First-principles data

Calculations on Mg2ZnCdTe4 (magnesium zinc cadmium telluride) (Pm) (-2.4% biaxial strain parallel to (001)) with GGA-PBEsol yield a static εr of 9.4.
Calculations on MgB2GeN4 (I-42m) (uniaxial strain ∥ [100]: +2.4%) with r²SCAN yield a static εr of 12.0.
With r²SCAN, we obtain for K2ZrF6 (P-31m) a static εr of 5.7.
Calculations on Be3ZnS3Se (R3m) with GGA-PBEsol yield a static εr of 8.2.
Calculations on Li4PbSb2 (lithium lead antimonide) (R-3m) with GGA-PBEsol (remark: doubtful) yield a static εr of 38.7.
With r²SCAN, we obtain for calcium stannate (CaSnO3) (Imma) a static εr of 41.8. In the lab, CaSnO3 (Pnma) shows a static permittivity of 14 (ceramic).
With GGA-PBEsol, we obtain for m-lanthanum niobate (ε_biax = +2.4% in the (001) plane, all other strains zero) a static εr of 26.5. Measurements on unstrained LaNbO4 (C2/c) find a static permittivity of 19.3 (ceramic, at microwave frequency).
Calculations on BaSrZnTeO6 (F-43m) with GGA-PBEsol (remark: doubtful) yield a static εr of 24.6.
Calculations on RbCdInBr6 (rubidium cadmium indium bromide) (P312) with r²SCAN+D3(BJ)-ATM yield a static εr of 6.7.
With GGA-PBEsol, we obtain for BeZn5Te6 (P3m1) a static εr of 10.8.
Calculations on Cs5K3S2Se2 (Cm) (uniaxial strain ∥ [100]: -2.4%) with r²SCAN yield a static εr of 6.7.
Calculations on Al6PAs5 (P3m1) with GGA-PBEsol (remark: doubtful: two programs disagree under PBEsol) yield a static εr of 11.4.
Calculations on HfZr3N4Se2 (Cm) with GGA-PBEsol yield a static εr of 25.5.
With GGA-PBEsol, we obtain for CsKLi2ZrSe4 (P2) (-2% uniaxial strain along [100]) a static εr of 11.2.
Calculations on RbAg2YCl6 (rubidium silver yttrium chloride) (R-3) (keeping the KAg2YCl6 lattice) with r²SCAN yield a static εr of 6.4.
With GGA-PBEsol, we obtain for Mg3ZnSe4 (Amm2) (+2% biaxial strain in the (010) plane) a static εr of 7.9.
Calculations on NaInTiF6 (P312) with r²SCAN yield a static εr of 14.5.
Calculations on Pb4CdTeSe4 (I4/m) with GGA-PBEsol (remark: doubtful) yield a static εr of 111.6.
With GGA-PBEsol, we obtain for CdY2O4 (cadmium yttrium oxide) (Cmcm) a static εr of 32.6.
With GGA-PBEsol, we obtain for Sr2RuH6 (strontium ruthenium hydride) (Fm-3m) (+3% biaxial strain parallel to (001)) a static εr of 11.5.
Calculations on CsLi2LaI6 (cesium lithium lanthanum iodide) (R3) with r²SCAN yield a static εr of 13.1.
With r²SCAN, we obtain for NaHBrI (Pm) a static εr of 7.1.
With GGA-PBEsol, we obtain for BeZn3S4 (beryllium zinc sulfide) (R3m) (uniaxial strain ∥ [1-100]: +0.8%) a static εr of 8.7.
Calculations on strontium oxide (SrO) (P6_3mc) with r²SCAN+D3(BJ)-ATM yield a static εr of 6.7. As measured, SrO (Fm-3m) has a static permittivity of 13.3 (273 K, dielectric measurement at 2 MHz).